Simulation summary

With HSE06+D3, we obtain for POF [P21, monoclinic] an a of 4.751 Å, a b lattice parameter of 4.408 Å, a c lattice constant of 5.016 Å, a mass density of 2.176 g/cm^3, a mean nearest-neighbor separation of 1.592 Å and a ∠(a, c) of the conventional cell of 106.5 degrees. Calculations on USiS [P4/nmm, tetragonal] (+2.4% biaxial strain in the (001) plane) with DFT-PBEsol yield an a of 3.800 Å, a c lattice constant of 7.753 Å, a mass density of 8.844 g/cm^3, a mean nearest-neighbor separation of 2.706 Å, a shortest bond length from S to its first coordination sphere of 2.716 Å and a largest S–ligand distance in the first coordination shell of 2.732 Å. Experiment gives unstrained USiS (tetragonal, P4/nmm) a = 3.767, c = 8.285 Å and a density of 8.42 g/cm³ (calculated from X-ray cell). Calculations on Ni2Rh5Re [I4/mmm, tetragonal] (at 8 GPa) with DFT-PBEsol yield an a of 3.755 Å, a c lattice constant of 14.27 Å, a mass density of 13.51 g/cm^3, a mean nearest-neighbor separation of 2.555 Å, a shortest bond length from Re to its first coordination sphere of 2.624 Å and a largest Re–ligand distance in the first coordination shell of 2.655 Å. Calculations on C6H3I3 [P212121, orthorhombic] (at 3 GPa) with HSE06+D3 yield an a of 4.057 Å, a b lattice parameter of 13.55 Å, a c lattice constant of 13.86 Å, a mass density of 3.975 g/cm^3, a mean nearest-neighbor separation of 1.404 Å and a shortest bond length from C to its first coordination sphere of 1.080 Å. Measurements on C6H3I3 (P212121) find a = 4.329, b = 14.224, c = 14.515 Å (161 K, diffraction, on the paper's own axes). With r²SCAN+D3(BJ), we obtain for TiZr2S2Se4 [P3m1, trigonal] an a of 3.672 Å, a c lattice constant of 18.03 Å, a mass density of 4.813 g/cm^3, a mean nearest-neighbor separation of 2.602 Å, a shortest bond length from S to its first coordination sphere of 2.563 Å and a largest S–ligand distance in the first coordination shell of 2.564 Å. With r²SCAN+D3(BJ), we obtain for Nb2TiPtS8 [P3m1, trigonal] (at 4.5 GPa) an a of 3.379 Å, a c lattice constant of 21.49 Å, a mass density of 5.356 g/cm^3, a mean nearest-neighbor separation of 2.419 Å, a shortest bond length from S to its first coordination sphere of 2.346 Å and a largest S–ligand distance in the first coordination shell of 2.465 Å. Calculations on TiAl2 [Cmmm] (+2.25% biaxial strain in the (100) plane) with DFT-r2SCAN yield an a of 3.857 Å, a b lattice parameter of 12.35 Å, a c lattice constant of 4.080 Å, a mass density of 3.481 g/cm^3, a mean nearest-neighbor separation of 2.738 Å and a shortest bond length from Al to its first coordination sphere of 2.713 Å. When TiAl2 (Cmmm) is measured, a = 3.959, b = 12.094, c = 4.032 Å (diffraction, on the paper's own axes). When unstrained TiAl2 (I41/amd) is measured, the density is 3.512 g/cm³ (X-ray density). With DFT-PBEsol, we obtain for Pd5MnSi [P4/mmm, tetragonal] (+3.6% biaxial strain in the (001) plane) an a of 4.032 Å, a c lattice constant of 6.485 Å, a mass density of 9.689 g/cm^3, a mean nearest-neighbor separation of 2.530 Å, a shortest bond length from Si to its first coordination sphere of 2.446 Å and a largest Si–ligand distance in the first coordination shell of 2.446 Å.